r²SCAN run on half-Heusler TiNiSn finished: pressure coefficient dω/dp of the highest optical phonon = 3.5 cm-1/GPa, Grueneisen coefficient of the highest-lying vibrational mode = 1.90, minimum mode Grüneisen parameter for frequencies at or above 50 cm-1 = 1.7, B0 = 137 GPa; vs experiment: bulk modulus 124.9 GPa
HSE06 with spin–orbit coupling run on Ta2NiRuSn2 (I-42d), electrons finished: Seebeck coefficient at 600 K and a carrier concentration of 1e+18 cm⁻³ = -563 uV/K, Seebeck coefficient at 600 K and a carrier concentration of 1e+19 cm⁻³ = -383 uV/K, Seebeck coefficient at 600 K and a carrier concentration of 1e+20 cm⁻³ = -197 uV/K, Seebeck coefficient at 600 K and a carrier concentration of 1e+21 cm⁻³ = -67 uV/K
r²SCAN+U+rVV10 and HSE06 run on rubidium chromium chloride RbCrCl3 (C2/c) finished: wavenumber of the most intense infrared band = 312 cm⁻¹, intensity of the strongest IR band = 110 km/mol, total infrared absorption intensity = 532 km/mol, ωLO,max = 341 cm⁻¹
r²SCAN+rVV10 and r²SCAN run on antarcticite (CaCl2·6H2O) finished: position of the strongest Raman peak = 3576 cm⁻¹, area percentage of the strongest Raman peak = 37, Raman scattering efficiency of the most intense mode = 140 ×10⁻⁹ per cm per sr, total Raman efficiency S_tot = 370 ×10⁻⁹ per cm per sr, directionally averaged high-frequency permittivity = 2.44